1. gadolinium(III) chloride (GdCl3) [R-3c]: r²SCAN mean atomic volume 29.4 Å³ per atom [experiment: GdCl3 (P63/m): volume = 24.09 Å³/atom (diffraction)]
2. MoP2O7 [C2]: r2SCAN+U mean atomic volume 12.1 Å³ per atom [experiment: MoP2O7 (Pa-3): volume = 12.53 Å³/atom (diffraction)]
3. SrCaCu2O4 (strontium calcium copper oxide) [I-42m]: PBE mean atomic volume 13.0 Å³ per atom
4. Pd-Hg-Sn compound Pd2HgSn3 [R3m]: r²SCAN mean atomic volume 22.3 Å³ per atom
5. La2Ni2I (lanthanum nickel iodide) [P2/m]: r²SCAN mean atomic volume 26.5 Å³ per atom
6. rhodium oxyhydroxide (RhO(OH)) [Pmn2_1]: r2SCAN+D4 mean atomic volume 8.2 Å³ per atom
7. CrV7O8 (chromium vanadium oxide) [C2/m]: r2SCAN+U mean atomic volume 10.2 Å³ per atom
8. CaSnN2 [I-42d]: r²SCAN mean atomic volume 15.8 Å³ per atom